crystal  space group  case  method  result  measured
zinc-blende aluminum arsenide  F-43m  (110) in-plane biaxial strain of -3%  DFT (LDA)  volume 21.4 Å^3/atom  unstrained AlAs (F-43m): volume 22.67 Å³/atom (diffraction)
wurtzite aluminum antimonide  -  (0001) in-plane biaxial strain of -1.2%  GW (G0W0 from LDA)  theoretical E_g^dir 1.464 eV  unstrained AlSb (phase not stated): smallest direct gap 2.3 eV (0 K, at zone centre)
AlAsGaSb  R3m  -  PET-OMat-S (machine-learned potential)  B_0 55 GPa  -
Fe4Co5Ni  P4/mmm  +3% uniaxial strain along [100], other dimensions held  PET-OMat-S (machine-learned potential)  total energy per atom referenced to zero strain 6.491 meV/atom; uniaxial stress (tension positive) 5.947 GPa  -